Within PBEsol, RuTiBa₂O₆ (P4/mmm) (under biaxial strain of -3% in the (001) plane, other dimensions fixed) is found to have a ⟨dNN⟩ of 2.091 Å, a shortest Ru nearest-neighbour distance of 1.922 Å and a maximum first-shell Ru–neighbour separation r_max of 2.023 Å.
Within PBE, PtCoGeSi (Pm) is found to have an average distance from the Pt site to its 10 nearest neighbors of 2.641 Å.
CrO3 (Ama2) (-2.4% biaxial strain in the (001) plane) was studied in PET-OMat-S+D3(BJ) (machine-learned potential), where its E(ε) − E(0) equals 3.322 meV per atom and its average in-plane stress (tensile positive) equals -1.546 GPa.
Within PBE, SnSi₃C₄ (P4̄3m) (+1.6% uniaxial strain parallel to [111]) is found to have a hole eff. mass (directional harmonic avg.) of 0.618 m_e, an E(ε) − E(0) of 3.846 meV per atom and an axial stress under uniaxial loading (tensile positive) of 6.516 GPa.
Within PBEsol, GaTlPAs (I4̄m2) is found to have an E_form of -0.05 eV/atom.
Within PBE+D3(BJ), ZnCl₂ (zinc chloride) (R3̄m) (at p = 0.5 GPa) is found to have a relative volume change of -2.086 %.
Within PBE, AlBPSb (R3m) (at the lattice parameters of GaBPSb) (remark: without LO-TO splitting) is found to have a highest optical phonon frequency at Γ of 670 cm^-1.
SnSiO₄ (Cmmm) ((001)-plane biaxial strain: +3%) was studied in rigid-ion Morse (force field), where its lowest optical-branch frequency at the BZ center (negative for an imaginary mode) equals -194.6 cm^-1.
BiPb₆Na₂SbO₁₂ (R3̄) was studied in PBE+D3, where its conduction-band effective mass equals 2.37 m_e.
Within PBE, GaSb (gallium antimonide) (P6₃/mmc) is found to have a DOS near EF (about ±0.2 eV) of 0.581 states/eV per atom and an energy relative to wurtzite of 212.9 meV per atom.
Within PBE, AlFe₂Nb (Fm3̄m) (at the lattice parameters of VFe₂Al) (remark: without LO-TO splitting) is found to have a highest optical phonon frequency at Γ of 394 cm^-1.
Cr₂CdTe₄ (Fd3̄m) was studied in SevenNet-l3i5 (machine-learned potential), where its bulk elastic modulus equals 52 GPa.
δ-AuSn (P63/mmc) was studied in PBEsol, where its bulk elastic modulus equals 90 GPa.
AlGaLi₂O₄ (C2/m) was studied in PBEsol, where its E_form equals -2.45 eV/atom.
ZnMn3O7 (R-3) (-2% biaxial strain in the (0001) plane) was studied in PBEsol, where its net magnetic moment μ equals 0.82 μ_B/atom.
Measurements on PbBr2 (Pnma) find an optical gap of 3.97 eV (8 K, polarized reflectance). Within HSE06, PbBr2 (P42/mnm) is found to have a computed direct gap Eg,dir of 3.553 eV.